At the r²SCAN level, BaCaOsO<sub>6</sub> (space group P312) shows a volume of 16.5 Å³ per atom.
At the r²SCAN+rVV10 level, C<sub>20</sub>H<sub>14</sub>ClNO<sub>4</sub> (space group P-1) shows a volume of 9.9 Å³ per atom.
According to r²SCAN, CaSn<sub>5</sub> (space group Cmmm) has a volume of 27.9 Å³ per atom.
According to r²SCAN, Pd<sub>4</sub>Cu<sub>3</sub>Ga<sub>2</sub> (space group P-3m1) has a volume of 13.5 Å³ per atom.
According to r²SCAN, NbNiP2 (space group P63/mmc) has a volume of 14.0 Å³ per atom. Experiment gives NbNiP2 (Pnma) a volume of 13.78 Å³/atom (diffraction).
According to r²SCAN, Mg6CuIn (space group I4/mmm) has a volume of 20.7 Å³ per atom.
At the r²SCAN+rVV10 level, NpSbBr<sub>6</sub> (space group C2) shows a volume of 35.4 Å³ per atom.
At the r²SCAN+rVV10 level, Ba4IrI2Br (space group P2/m) shows a volume of 39.5 Å³ per atom.
At the r²SCAN+U level, CdNp4O12 (space group C2/m) shows a volume of 16.1 Å³ per atom.
At the r²SCAN level, CrFe<sub>4</sub>Pt (space group F-43m) shows a volume of 12.9 Å³ per atom.
According to r²SCAN, Ir<sub>2</sub>AuSi<sub>4</sub> (space group R-3m) has a volume of 16.1 Å³ per atom.
At the r²SCAN level, Gd<sub>6</sub>ZnSi<sub>2</sub>S<sub>14</sub> (space group P3) shows a volume of 21.2 Å³ per atom.
At the r²SCAN level, Sc<sub>2</sub>Mo<sub>4</sub>In<sub>3</sub>C<sub>3</sub> (space group C2/c) shows a volume of 15.5 Å³ per atom.
At the r²SCAN+rVV10 level, Tl<sub>3</sub>Mn<sub>2</sub>PaTe<sub>6</sub> (space group C2/m) shows a volume of 31.4 Å³ per atom.
At the r²SCAN+U level, Ca<sub>5</sub>Cu<sub>2</sub>Ir<sub>2</sub>O<sub>12</sub> (space group P1) shows a volume of 12.8 Å³ per atom.
At the r²SCAN+U+rVV10 level, Cd<sub>2</sub>FeI<sub>6</sub> (space group C2/m) shows a volume of 34.8 Å³ per atom.
According to r²SCAN+U, BaAc<sub>3</sub>Fe<sub>4</sub>O<sub>12</sub> (space group Amm2) has a volume of 12.6 Å³ per atom.
According to r²SCAN, CaHfAs<sub>2</sub> (space group R-3m) has a volume of 22.8 Å³ per atom.
According to r²SCAN, Sr<sub>3</sub>GaAl<sub>3</sub> (space group C2/m) has a volume of 29.3 Å³ per atom.
At the r²SCAN+rVV10 level, Lu(NO<sub>3</sub>)(OH)<sub>2</sub> (space group P2<sub>1</sub>) shows a volume of 9.2 Å³ per atom.
According to r²SCAN, Co<sub>6</sub>GeB<sub>2</sub> (space group Immm) has a volume of 9.6 Å³ per atom.
According to r²SCAN, CaYCuGa (space group F-43m) has a volume of 22.3 Å³ per atom.
According to r²SCAN, SrCo2Si2 (space group Fddd) has a volume of 17.0 Å³ per atom.
According to r²SCAN+rVV10, KCe2Se4 (space group Imma) has a volume of 33.1 Å³ per atom.
At the r²SCAN+rVV10 level, SrCeCuSe<sub>2</sub>S (space group Cmcm) shows a volume of 24.4 Å³ per atom.
At the r²SCAN level, Th4CSe3 (space group Cmmm) shows a volume of 24.8 Å³ per atom.
At the r²SCAN level, Rb<sub>2</sub>MoO<sub>2</sub>F<sub>4</sub> (space group Ama2) shows a volume of 16.7 Å³ per atom.
At the r²SCAN+U level, CsSn<sub>2</sub>VF<sub>8</sub> (space group P-1) shows a volume of 18.0 Å³ per atom.
At the r²SCAN level, NbFe<sub>3</sub>B<sub>2</sub> (space group Cmmm) shows a volume of 10.2 Å³ per atom.
At the r²SCAN level, VMnRu<sub>2</sub> (space group P4/mmm) shows a volume of 13.6 Å³ per atom.
At the r²SCAN+rVV10 level, Cs<sub>2</sub>RbSrBr<sub>5</sub> (space group Immm) shows a volume of 44.7 Å³ per atom.
According to r²SCAN, Zr<sub>2</sub>Pt<sub>9</sub>Ge (space group P4/mmm) has a volume of 15.9 Å³ per atom.